First-principles data

When AgAlS2 (I-42d) is measured, the band gap is 3.19 eV (the energy of the direct band-edge exciton, at 300 K, by thermoreflectance spectroscopy, on a single crystal). HSE06 hybrid DFT gives silver thioaluminate (AgAlS2) [P3m1] a calculated max. energy gap near EF of 2.844 eV and a calculated HOMO-LUMO energy gap ΔEHL of 2.844 eV.

HSE06 hybrid DFT predicts that a neutral Se vacancy in KAuCdSe2 [P-1] (periodic cell with 30 atoms) has a calculated max. energy gap near EF of 2.380 eV and a calculated HOMO-LUMO energy gap ΔEHL of 2.380 eV.

TM predicts that Pb substituting for Ba (site 2 of 3) in Ba5Hf4S13 [I4/mmm] (1 in 10) has a calculated max. energy gap near EF of 0.721 eV and a calculated HOMO-LUMO energy gap ΔEHL of 0.721 eV.

HISS predicts that a Cd atom occupying a Ni lattice site in trirutile-type nickel tantalate (1 in every 4 substituted) has a calculated max. energy gap near EF of 5.191 eV, a calculated HOMO-LUMO energy gap ΔEHL of 5.191 eV, a total magnetic moment per cell of 6 μ_B and a maximum local spin moment of 1.788 μ_B.

r²SCAN+rVV10 gives K2RuBr6 [C2/m] a calculated max. energy gap near EF of 0.468 eV and a calculated HOMO-LUMO energy gap ΔEHL of 0.210 eV.

B1WC predicts that In6AlSb7 [Imm2] has a calculated max. energy gap near EF of 0.434 eV and a calculated HOMO-LUMO energy gap ΔEHL of 0.434 eV.

GGA-PBEsol predicts that ordered K0.5Li0.5Br [Cmcm] has a calculated max. energy gap near EF of 4.298 eV and a calculated HOMO-LUMO energy gap ΔEHL of 4.298 eV.

HSE06 hybrid DFT gives a N atom occupying an O lattice site in KAlC2O6 [R-3] (16.7% N-doped) a calculated max. energy gap near EF of 3.413 eV, a calculated HOMO-LUMO energy gap ΔEHL of 3.413 eV, a total magnetic moment per cell of 1 μ_B and a maximum local spin moment of 0.463 μ_B.

DD-r²SCANH predicts that As substituting for Se in MgCdSSe [Pmc21] (1 in 8) has a calculated max. energy gap near EF of 2.023 eV, a calculated HOMO-LUMO energy gap ΔEHL of 2.023 eV, a total magnetic moment per cell of 1 μ_B and a maximum local spin moment of 0.471 μ_B.

HSE06 hybrid DFT gives a Ta atom occupying a Hf lattice site in Hf2Pt2AlSb [Fdd2] (1 in every 8 substituted) a calculated max. energy gap near EF of 1.340 eV and a calculated HOMO-LUMO energy gap ΔEHL of 0.000 eV.

DD-r²SCANH predicts that KN2O2SF5 [P21/m] has a calculated max. energy gap near EF of 8.477 eV and a calculated HOMO-LUMO energy gap ΔEHL of 8.477 eV.

r²SCAN+SOC gives a Ga atom occupying a Cd lattice site in ordered Mg0.75Cd0.25O [Cmmm] (1 in every 4 substituted) a calculated max. energy gap near EF of 2.877 eV and a calculated HOMO-LUMO energy gap ΔEHL of 0.000 eV.

r2SCAN meta-GGA predicts that a Sn atom occupying an Al lattice site (6-fold site) in a sheet of dialuminum trisulfide (Al2S3) (1 in every 8 substituted) has a calculated max. energy gap near EF of 1.652 eV and a calculated HOMO-LUMO energy gap ΔEHL of 0.000 eV.

HSE06 hybrid DFT predicts that a Si atom occupying a B lattice site (site 2 of 2) in Al5B2N7 [R3m] (12.5% Si-doped) has a calculated max. energy gap near EF of 2.979 eV and a calculated HOMO-LUMO energy gap ΔEHL of 0.000 eV.

HSE06 hybrid DFT predicts that a neutral La vacancy in LaYCu2O2Te2 [P4mm] (32-atom cell) has a calculated max. energy gap near EF of 1.865 eV and a calculated HOMO-LUMO energy gap ΔEHL of 0.000 eV.

RS-DDH predicts that a neutral In-on-Ga antisite (next to 1 As and 3 P) in In2GaP2As [Cm] (36-atom cell) has a calculated max. energy gap near EF of 1.127 eV and a calculated HOMO-LUMO energy gap ΔEHL of 1.127 eV.

DD-RSH-CAM predicts that S substituting for O (next to 2 Nb) in K3Nb2BiO9 [P-3m1] (1 in 18) (remark: doubtful) has a calculated max. energy gap near EF of 1.300 eV.

HSE06 hybrid DFT predicts that a neutral In vacancy (site 6 of 7) in In7AlP6As2 [R3m] (48-atom cell) (remark: doubtful: the moment doesn't fit the electron count, so bands are partly filled on this k-mesh) has a calculated max. energy gap near EF of 0.289 eV, a calculated HOMO-LUMO energy gap ΔEHL of 0.000 eV, a total magnetic moment per cell of 0.501 μ_B and a maximum local spin moment of 0.107 μ_B.

DD-r²SCANH gives delta-strontium metasilicate a calculated max. energy gap near EF of 8.295 eV and a calculated HOMO-LUMO energy gap ΔEHL of 8.295 eV.

DD-r²SCANH predicts that a Ba atom occupying a K lattice site in RbKHgTe [F-43m] (1 in every 8 substituted) has a calculated max. energy gap near EF of 2.330 eV and a maximum local spin moment of 0.014 μ_B.

DFT-LDA gives ordered MoS1.5Te0.5 [Pmm2] a calculated max. energy gap near EF of 0.461 eV and a calculated HOMO-LUMO energy gap ΔEHL of 0.461 eV.

As measured, undoped Cu2ZnGeS4 (stannite, I-42m) has a band gap of 2.25 eV (300 K, direct). HSE06 hybrid DFT gives Mo substituting for Cu in stannite Cu2ZnGeS4 [I-42m] (1 in 10) (remark: doubtful) a calculated max. energy gap near EF of 0.652 eV.

In experiments on undoped Si (4H, P63/mmc), the optical gap is 1.2 eV (single crystal). r²SCAN0 gives substitutional F in hexagonal diamond elemental silicon [P63/mmc] (1 in every 36 substituted) a calculated max. energy gap near EF of 0.422 eV and a calculated HOMO-LUMO energy gap ΔEHL of 0.000 eV.

TASK predicts that magnesium tetraboride (MgB4) [Pnma] has a calculated max. energy gap near EF of 0.536 eV and a calculated HOMO-LUMO energy gap ΔEHL of 0.536 eV.